apatite-type Ba5V3O12Cl: calculated and measured properties

Volume
- calculated, r2SCAN: 17.9 Å³/atom
- calculated, r2SCAN+U: 17.92 Å³/atom
- lab: 17.76 Å³/atom (diffraction)